{"compound": "Al2O3: α-Al2O3 with 4 N added and 2 O removed, in charge state −2, structure 7f8c77", "method": "Our DFT code (PBEsol)", "relative energy (starting structure = 0) [eV]": 1.32}
{"compound": "orthorhombic HfSi₃", "space_group": "#65", "method": "r2SCAN", "net spin moment [μB/atom]": 0.0}
{"compound": "orthorhombic CaGa₂O₄", "space_group": "#63", "system": "O vacancy", "method": "the study of a defect (r2SCAN, against HSE06's band edges)", "defect formation enthalpy at mid-gap EF under the growth conditions most favourable to the defect [eV]": -0.74}
{"compound": "Na2SO4", "space_group": "Cmcm", "method": "DD-r2SCANH", "calculated energy gap [eV]": 10.1}
{"compound": "rhombohedral ZnCo₂Al₂O₇", "space_group": "#160", "method": "r2SCAN", "formation enthalpy [eV/atom]": -2.1}
{"compound": "monoclinic Pb₃V₂O₈Cl₂(100) surface", "space_group": "#13", "method": "HSE06, with the vacuum from r2SCAN+rVV10", "HSE06 ionisation potential (IP) [eV]": 7.89, "hybrid-functional (HSE06) electron affinity at the most stable facet [eV]": 6.00}
{"compound": "orthorhombic Hf₂CuSi₄", "space_group": "#63", "method": "r2SCAN", "mean atomic volume [Å^3/atom]": 16}
{"compound": "hexagonal Hf₂CSe", "space_group": "#194", "method": "r2SCAN", "mean atomic volume [Å^3/atom]": 16}
{"compound": "triclinic NbSe₂Br₂", "space_group": "#2", "method": "r2SCAN+rVV10", "density [g/cm^3]": 5.23, "decomposition energy ΔEd (compound minus competing phases) [meV/atom]": -17, "cohesive energy of the solid [eV/atom]": 3.93}
{"compound": "hexagonal InNbS₂", "space_group": "#187", "method": "r2SCAN", "formation enthalpy [eV/atom]": -1.0}
{"compound": "Hg2InTaO6", "space_group": "R-3", "method": "r2SCAN with spin-orbit coupling", "r²SCAN spin-splitting energy ΔE at the VBM [meV]": 0.000, "valence-band-edge Rashba constant calculated with r²SCAN [eV Å]": 0.00, "r²SCAN spin-splitting energy ΔE at the CBM [meV]": 0.000, "Rashba coupling strength αR at the bottom of the conduction band in r2SCAN [eV Å]": 0.00, "valley splitting Δv of the valence band edge at the r²SCAN level [meV]": 0.000}
{"compound": "monoclinic Ga₂I₃", "space_group": "#14", "method": "r2SCAN+rVV10", "mean atomic volume [Å^3/atom]": 37, "experiment": "volume 37.40 Å³/atom (diffraction)"}
{"compound": "hexagonal YNi₃Ru₃P₄", "space_group": "#187", "method": "r2SCAN", "net spin moment [μB/atom]": 0.0}
{"compound": "rock salt HgPo", "method": "r2SCAN+rVV10", "formation enthalpy [eV/atom]": 0.0}
{"compound": "trigonal BiAlTeO₆", "space_group": "#149", "method": "r2SCAN+D4", "conduction-band density of states effective mass [m_e]": 0.82, "closest approach in energy of the next band to the lowest conduction band in the vicinity of the CBM [eV]": 1.46, "m*e along the lightest axis [m_e]": 0.66, "maximum directional electron effective mass [m_e]": 0.84, "vertical energy gap from the conduction band edge to the next band up [eV]": 1.71, "hole density-of-states effective mass [m_e]": 1.08}
{"compound": "doped AlIn₃P₄ layer (d = 1.15 µm, N = 1·10¹⁵ cm⁻³)", "method": "VASP (mBJ)", "remark": "an upper limit", "log10 tunneling leakage at breakdown [A/cm²]": -20}
{"compound": "PbCu2SiS4", "space_group": "I-42m", "method": "r2SCAN", "density [g/cm^3]": 5.08, "decomposition energy ΔEd (compound minus competing phases) [meV/atom]": 50, "cohesive energy of the solid [eV/atom]": 3.92, "experiment": "PbCu2SiS4 (α, trigonal): density 5.0664 g/cm³ (calculated from X-ray cell)"}
{"compound": "cubic Na₂MoO₄", "space_group": "#227", "method": "evGW0 from r2SCAN", "evGW0 direct band gap [eV]": 7.83, "experiment": "optical gap 4.57 eV (absorption edge from [F(R)hv]^2 plot, UV-Vis diffuse reflectance)"}
{"compound": "trigonal Na₃ErCl₆", "space_group": "#165", "method": "r2SCAN+rVV10", "formation enthalpy [eV/atom]": -2.4}
{"compound": "monoclinic YTiNbO₆", "space_group": "#8", "method": "r2SCAN", "net spin moment [μB/atom]": 0.0}
{"compound": "rhombohedral CuSbI", "space_group": "#166", "method": "r2SCAN+rVV10", "net spin moment [μB/atom]": 0.0}
{"compound": "monoclinic Sr₂AlH₄I₃", "space_group": "#7", "method": "r2SCAN+rVV10", "net spin moment [μB/atom]": 0.0}
{"compound": "crystal of SnS with sodium doping of 10^18.35 per cm³, thermally annealed at 250 °C following 250 °C growth at anion share 1 under hydrogen at 10^−2 bar", "method": "VASP (PBEsol with hybrid band edges)", "remark": "hydrogen from H2 or its compound with the anion, whichever gives it the lower chemical potential; an upper limit", "base-10 logarithm of the compensating charge per cubic centimeter": 12}
{"compound": "tetragonal GaZrTaO₆", "space_group": "#102", "method": "PBE+D3", "mean atomic volume [Å^3/atom]": 12}
{"compound": "orthorhombic KSiN₂H(010) surface", "space_group": "#29", "method": "r2SCAN+rVV10", "VBM depth below vacuum [eV]": 1.4}
{"compound": "dielectric stack of 1.8 nm HfO₂ over 0.74 nm SiO₂ topped with TiC and containing 2 capping-plane scandium and 3 oxygen-plane nitrogen atoms", "method": "PBEsol interface lineup with HSE06 oxide band edges", "effective WF [eV]": 4.59}
{"compound": "HF with added CF₃CO₂H (10000 Pa, 120 °C)", "method": "PySCF (B3LYP, small basis)", "remark": "the pressure is the additive's, beside 1,000 Pa of HF", "helper TS energy on nitride [eV]": -0.44, "ratio of additive-assisted to total nitride etch rate": 1, "log₁₀(nitride etch rate, nm/min)": 0.06, "base-10 logarithm of the selectivity for nitride": 6.53}
{"compound": "monoclinic RhCuAs₄", "space_group": "#10", "method": "r2SCAN+rVV10", "mean atomic volume [Å^3/atom]": 18}
{"compound": "HfO2: monoclinic HfO2 with 2 C and 1 N added, and 1 O removed, in charge state +1, structure ff4500", "method": "Our DFT code (PBEsol)", "relative energy (starting structure = 0) [eV]": -1.55}
{"compound": "K5GdO4", "space_group": "Pmmn", "method": "r2SCAN", "mean atomic volume [Å^3/atom]": 22}
{"compound": "rhombohedral HfV₂Ru₅Ge₂", "space_group": "#166", "method": "r2SCAN", "maximum on-site magnetic moment [Bohr magnetons]": 0.90, "spontaneous magnetization [T]": 0.00, "unsigned degree of spin polarisation at EF [%]": 0.0, "energy of the lowest non-ferromagnetic order relative to the ferromagnetic state [meV per magnetic atom]": -24}
{"compound": "Ba2BiScO6", "space_group": "Fm-3m", "method": "HSE06", "calculated energy gap [eV]": 3.5}